At the DFT (PBEsol) level, CsRbF4 (I41/amd) shows a bulk modulus B of 22 GPa. According to DFT (r2SCAN), Sr6CSCl6 (P4/mmm) has a bulk modulus B of 37 GPa. According to DFT (r2SCAN), HfPdNiGa (F-43m) has a bulk modulus B of 174 GPa. According to rev-vdW-DF2, gold(I) iodide (Cmcm) has a bulk modulus B of 13 GPa. In experiments on AuI (P42/ncm), the bulk modulus is 18.1 GPa (295 K, synchrotron powder XRD in a diamond-anvil cell to 3.3 GPa).